We ran r2SCAN on the (1 1 0) face of Li2AuGa (F-43m) (4.4 Å thin film) and found that its electron work function is 3.16 eV.
We ran MS2 on a (101) surface slab of LaFe2P2 (≈7-Å-thick layer with the outermost P substituted by Bi, indices in the ordered crystal's lattice basis) and found that its average DOS within approximately ±0.2 eV of the Fermi level is 0.483 states/eV per atom, its spin polarization near the Fermi level is -39.53 % and its maximum site-projected spin moment is 2.122 Bohr magnetons.
We ran MACE-MPA-0 (machine-learned potential) on neutral N(i) in Nb4CN2 (I-4m2) (35-atom supercell, referenced to the pure elements) and found that its defect formation enthalpy ΔHf is -1.09 eV.
We ran RPBE+D3 on the (11-20) surface of CuPt-ordered AlGaAs2 (R3m) (10.0 Å film) (remark: doubtful: it includes the strain energy of another functional's geometry) and found that its surface energy γ is 0.87 J/m2.
When the (11-20) face of GaAl3N3P (P3m1) (8.3 Å thin film) is calculated with r2SCAN, the VBM depth below vacuum is 4.72 eV.
We ran PBE on the (10-10) surface of HfTiN2 (P-3m1) (8.0 Å film) and found that its surface energy γ is 1.63 J/m2.
In the lab, Ag2SeO4 (Fddd) shows a formation enthalpy of -396 kJ/mol (298.15 K). We ran SevenNet-l3i5 (machine-learned potential) on silver(I) selenate (Fddd) and found that its E_f is -0.44 eV per atom.
Experimentally, BN (P-6m2) has an optical gap of 5.83 eV (film, 1 layer, UV-vis absorption). We ran PBE0@PBE on a 2D sheet of boron nitride (P-6m2) (4L) and found that its calculated E_gap is 6.42 eV.
When the (0 0 1) face of B1 indium(III) nitride (7.0 Å thin film) is calculated with PBE, the average DOS within approximately ±0.2 eV of the Fermi level is 0.118 states/eV per atom.
We ran PBE on neutral V(Mg) in ordered Mg0.5Zn0.5O (P4/mmm) ((001)-oriented, in-plane biaxial strain of +3%, supercell size 32 atoms) (remark: doubtful: the moment doesn't fit the electron count, so bands are partly filled on this k-mesh) and found that its total magnetization of the cell is 0.558 Bohr magnetons and its maximum site-projected spin moment is 0.037 Bohr magnetons.
We ran PBE on a neutral N vacancy (site 1 of 4) in Hf2ZrTiN4 (Pmm2) (32-atom cell) and found that its average DOS within approximately ±0.4 eV of the Fermi level is 0.379 states/eV per atom.
When the (001) surface of Mg6SiGe2 (Immm) (13.5 Å film) is calculated with PBEsol, the calculated smallest direct gap is 0.383 eV.
When the (0001) face of rhombohedral cadmium metastannate (5.0 Å thin film) is calculated with vdW-DF2 (remark: doubtful: it includes the strain energy of another functional's geometry), the surface energy γ is 0.83 J/m2.
When As(N) (site 1 of 3) in ordered Ta0.4Nb0.6N (C2) (10% As substitution) is calculated with r2SCAN, the lattice parameter a is 10.77 Å, the b lattice parameter is 5.212 Å, the c lattice constant is 4.211 Å, the average distance from the dopant site to its 6 nearest neighbors is 2.408 Å and the volume change per atom is 6.369 %.
When ordered GeS0.5Se0.5 (P21/m) is calculated with LDA, the electron band mass is 0.24 m0.
When the (11-20) surface of CdZn4Se3Te2 (R3m) (8.3 Å film) is calculated with PET-OMAD-S+D3(BJ) (machine-learned potential), the surface energy γ is 0.49 J/m2.
When Cu4Al3 (R-3m) is calculated with EAM (force field), the lowest optical phonon frequency at Γ (imaginary shown as negative) is 48.08 cm⁻¹.
We ran PBEsol on the (0 0 1) face of nickel diarsenide (C2/c) (10.5 Å thin film) and found that its electron work function is 4.91 eV.
We ran PBE on Fe(Si) in ordered Ge0.5Si0.5O2 (Cmmm) (sublattice concentration 1/4) and found that its total magnetization of the cell is 2 Bohr magnetons and its maximum site-projected spin moment is 1.618 Bohr magnetons.
When the (10-10) face of C14 TaCr2 (4.2 Å thin film) is calculated with PBEsol (remark: doubtful), the average DOS within approximately ±0.2 eV of the Fermi level is 1.589 states/eV per atom.
We ran PBEsol on Cd6SeS5 (P31m) and found that its electron band mass is 0.11 m0.
When monoclinic AlGaO3 is calculated with PBE, the minimum interatomic distance is 1.853 Å.
We ran PET-MAD-S 1.6 (machine-learned potential) on the (1 1 0) face of ferroelectric sodium nitrite (5.9 Å thin film) and found that its surface energy γ is 0.17 J/m2.
When a 2D sheet of BiSbSTe2 (R3m) (2L) is calculated with HSE06@PBE (remark: doubtful), the VBM depth below vacuum is 4.95 eV.
When YSc3Al2N6 (Pm) is calculated with mBJ, the hole conductivity effective mass (directional harmonic mean) is 0.727 m0.
We ran PBEsol on Si substituting for As in V3As2Se3 (P-62m) (1 in 6) (remark: not the ground state) and found that its substitution energy E_sub is 0.54 eV.
When a 2D sheet of carborundum is calculated with PBE, the lattice parameter a is 3.103 Å, the average nearest-neighbor distance ⟨dNN⟩ is 1.791 Å, the thickness t measured between outermost atomic centres is 0.000 Å and the average distance between Si and its 3 nearest neighbours is 1.791 Å.
When neutral B(i) in zirconium(III) bromide (P63/mcm) (supercell size: 24 atoms, chemical potential limit: Zr-rich) is calculated with PBE+D3(BJ), the defect formation enthalpy ΔHf is 3.61 eV.
We ran PBE+D3 on the (110) surface of Li4CaN2 (I41/amd) (6.6 Å film) (remark: doubtful: it includes the strain energy of another functional's geometry) and found that its surface energy γ is 1.94 J/m2.
When a (001) surface slab of indium(II) telluride (thickness ≈ 9 Å, Zn substituted for the outermost In) is calculated with r2SCAN, the electron work function is 4.37 eV.
When the (1 0 0) face of sellaite (magnesium difluoride) (7.0 Å thin film) is calculated with PBE, the average nearest-neighbor distance ⟨dNN⟩ is 1.956 Å, the vertical distance between the film's topmost and bottommost nuclei is 6.672 Å and the minimum interatomic distance is 1.919 Å.
When the (1 0 0) face of ordered Ge0.8Si0.2 (C2/m) (hydrogen-terminated film, 11.5 Å thick) is calculated with PBEsol, the electron affinity (EA) is 3.65 eV.